DFT results

PET-OMat-S (machine-learned potential) predicts that Al3Sb2Bi (I-4m2) has a softest optical mode frequency at q = 0 (negative if unstable) of 50.91 cm-1.

PET-OMat-S (machine-learned potential) predicts that WMo (R-3m) has a cell volume per atom of 16.0 A^3/atom.

PET-OMat-S (machine-learned potential) predicts that Cd6S3SeTe2 (P3m1) has a cell volume per atom of 29.9 A^3/atom.

DFT-PBEsol predicts that a freestanding sheet of MoTe2 (+1.6% in-plane uniaxial strain perpendicular to the shortest lattice vector, other dimensions fixed) has a theoretical E_gap of 1.14 eV.

MEAM (force field) predicts that Mn2Fe3 (C2/m) has an arithmetic mean of the Voigt and Reuss shear moduli of 73.92 GPa, a modulus of elasticity (Hill average) of 190.4 GPa, a ν_VRH of 0.288, an isotropic aggregate VP of 5.676 km s⁻¹, a transverse elastic wave velocity in the polycrystal of 3.097 km s⁻¹ and a θD from elastic constants of 449.7 K.

DFT (LDA) gives ordered Ga0.75Al0.25N (P3m1) a cell volume per atom of 11.0 A^3/atom.

Measurements on LiBiF6 (R-3) find a volume of 13.55 Å³/atom (diffraction). DFT (LDA) predicts that LiBiF6 (R-3) has a cell volume per atom of 12.0 A^3/atom.

MACE-MPA-0 (machine-learned potential) gives CoAg2Cu2 (R3m) a bulk modulus B0 of 117 GPa.

PBE0@PBE predicts that a freestanding sheet of ZrSe2 (uniaxial Δa/a0 = +1.2%, with a the shortest lattice vector) has a theoretical E_gap of 1.90 eV.

In experiments on Ga2O3 (C2/m), the volume is 10.44 Å³/atom (273 K, diffraction). DFT (r2SCAN) gives kappa-Ga2O3 a cell volume per atom of 10.2 A^3/atom.

DFT-PBEsol gives Mo2Co (Fm-3m) (at 3 GPa) a cell volume per atom of 14.9 A^3/atom.

DFT (r2SCAN) gives AgCd2CCl (Imma) (Cm-ordered) a formation enthalpy of 0.16 eV/atom.

rigid-ion Morse (force field) gives MgZnO2 (P3m1) (+3% biaxial strain in the (11-20) plane) an E(ε) − E(0) of 10.30 meV per atom and an avg. in-plane stress (+ = tension) of 4.921 GPa.

HSE06@PBE predicts that a freestanding sheet of HfPtS4 has a theoretical E_gap of 1.63 eV.

DFT (LDA) gives ordered RuCl2.5Br0.5 (Amm2) a DOS near EF (about ±0.2 eV) of 0.726 states/eV per atom.

In experiments on GaS (P63/mmc), the band gap is 2.5 eV. HSE06@PBE gives β-GaS (P63/mmc) a theoretical E_gap of 2.25 eV.

MS2 gives PtCoSi4 (R-3m) (remark: doubtful: it includes the strain energy of another functional's geometry) a formation enthalpy of -0.30 eV/atom.

DFT-PBEsol predicts that InGaSb2 (Ima2) has a cell volume per atom of 31.4 A^3/atom.

SCAN predicts that NiCoAl2 (P4/mmm) has a DOS near EF (about ±0.2 eV) of 0.500 states/eV per atom and an average band velocity magnitude at EF of 4.136 10⁵ m/s.

DFT-PBEsol gives HfTa2NbC4 (Cm) (-0.75% (001) biaxial strain) a DOS near EF (about ±0.2 eV) of 0.299 states/eV per atom, an E(ε) − E(0) of 2.871 meV per atom and an avg. in-plane stress (+ = tension) of -5.435 GPa.

PBE+U predicts that Na2FeS2O6 (C2/m) has a maximum spin magnetic moment on a single atom of 3.760 μ_B.

Experimentally, unstrained BN (P63/mmc) has a volume of 9.04 Å³/atom (diffraction). rev-vdW-DF2 predicts that hexagonal BN (-3% (0001) biaxial strain) has a cell volume per atom of 8.4 A^3/atom.

SevenNet-l3i5 (machine-learned potential) gives BaMg2Bi2 (P-3m1) a C44 of 12.79 GPa, a ν_VRH of 0.353, an isotropic aggregate VP of 2.827 km s⁻¹, a transverse elastic wave velocity in the polycrystal of 1.346 km s⁻¹ and a θD from elastic constants of 137.6 K.

In the lab, Zr0.5Ti0.5O2 (alloy, Pbcn) shows a band gap of 3.65 eV (diffuse reflectance at room temperature). GW (G₀W₀@PBE) gives ordered Zr0.5Ti0.5O2 (I-4m2) a theoretical E_gap of 3.88 eV.